Q: What does DFT-HSE06 give for KNbO₃ (potassium niobate) (P4mm, tetragonal)?
A: The high-frequency dielectric constant ε∞ is 4.68, the n is 2.16, the birefringence is 0.175, the below-gap reflectance is 0.135 and the high-frequency polarizability α∞ is 8.53 Å³ per formula unit.
As measured, KNbO3 (Amm2) has an electronic permittivity of 4.5 (single crystal, at 1060 nm, square of refractive index at 1.06 um) and a refractive index of 2.3. As measured, KNbO3 (orthorhombic, Amm2) has a size of the birefringence of 0.1789 (single crystal, at 532 nm).

Q: What does DFT-HSE06 give for Bi₄Se₃S₃ (Pmc2₁, orthorhombic)?
A: The high-frequency dielectric constant ε∞ is 13.0, the n is 3.60, the birefringence is 0.602, the below-gap reflectance is 0.319 and the high-frequency polarizability α∞ is 50.7 Å³ per formula unit.

Q: What does DFT-r2SCAN give for PbBiVO5 (P-1)?
A: The high-frequency dielectric constant ε∞ is 4.84, the ionic contribution to the dielectric constant is 18.8, the n is 2.20, the birefringence is 0.125, the below-gap reflectance is 0.141 and the high-frequency polarizability α∞ is 17.3 Å³ per formula unit.

Q: What does DFT-HSE06 give for Pb3SnTe4 (Pm-3m)?
A: The high-frequency dielectric constant ε∞ is 26.6, the n is 5.15, the birefringence is 0.000, the below-gap reflectance is 0.456 and the high-frequency polarizability α∞ is 57.4 Å³ per formula unit.
In the lab, Sn0.25Pb0.75Te (alloy, Fm-3m) shows an electronic permittivity of 38 (film, 300 K, infrared reflectivity).